Simulation summary

cubic HfO2 in Fm-3m was studied in GW (G0W0 from LDA), where its computed E_g (direct) equals 5.531 eV. In the lab, HfO2 (monoclinic, P21/c) shows a smallest direct gap of 5.61 eV (powder, 300 K, diffuse reflectance).

Within MEAM (force field), Fe₂Cr in Fmmm (-0.5% (001) biaxial strain) is found to have an atomic volume of 11.7 A^3/atom.

CdAlInO₄ in R3m (using the InAlZnO₄ cell parameters) was studied in GGA-PBE, where its lowest zone-centre optic mode frequency (negative when imaginary) equals 58.52 cm-1.

Within TPSS, Si₇C in P3m1 is found to have a computed energy band gap of 0.00 eV.

TiNbCSi in P4/mmm was studied in GGA-PBE, where its density ρ equals 5.486 g/cm³, its mean nearest-neighbour (NN) spacing equals 2.366 Å, its cell length a equals 3.346 Å, its c-axis length equals 4.890 Å and its average Ti-site bond length (6 nearest neighbors) equals 2.392 Å.

Co₂LaB₂ in I4/mmm (-0.8% (001) biaxial strain) was studied in SevenNet-0 (machine-learned potential), where its atomic volume equals 13.1 A^3/atom.

AlAg in Cmmm (at 2.5 GPa) was studied in r²SCAN, where its longest Ag bond length in the first coordination shell equals 2.877 Å and its volumetric change equals -2.433 %.

BiSnNb in Cc was studied in GGA-PBE, where its density ρ equals 9.791 g/cm³, its mean nearest-neighbour (NN) spacing equals 2.924 Å, its cell length a equals 5.760 Å, its cell parameter along the b axis equals 10.06 Å, its c-axis length equals 10.25 Å and its angle between the a and c axes of the conventional cell equals 106.1 deg.

Within SevenNet-l3i5 (machine-learned potential), PtCoSi in P63/mmc is found to have an atomic volume of 12.6 A^3/atom.

WMoN2 in Pmm2 (+1.5% uniaxial strain along [100]) was studied in vdW-DF-cx, where its atomic volume equals 10.2 A^3/atom.

ordered Sc₀.₈₇₅In₀.₁₂₅N in P2/m (uniaxial strain ∥ [001]: -3.6%, transverse dimensions constant) was studied in GGA-PBE, where its mean nearest-neighbour (NN) spacing equals 2.222 Å, its minimum first-shell distance around N equals 2.197 Å and its longest N bond length in the first coordination shell equals 2.336 Å.

Within HSE, Ba2FeTaO6 in P4/mmm is found to have a net magnetic moment μ of 0.50 μB/atom.

Within PET-OMat-S (machine-learned potential), SnAu₃ in Pm3̄m (remark: without LO-TO splitting) is found to have a top zone-centre optical mode of 105 cm-1.

GaLuPAs in Pmm2 was studied in HSE, where its computed E_g (direct) equals 1.545 eV.

Within GGA-PBEsol, Ni₃CoSi₄ in Pm is found to have a ΔE_f of -0.61 eV atom⁻¹.

costibite cobalt sulfoantimonide in Pmn2₁ was studied in GGA-PBEsol, where its computed energy band gap equals 0.00 eV. When CoSbS (pararammelsbergite type, Pbca) is measured, the band gap is 0.5 eV (thermal gap, from data above 600 K, resistivity vs temperature).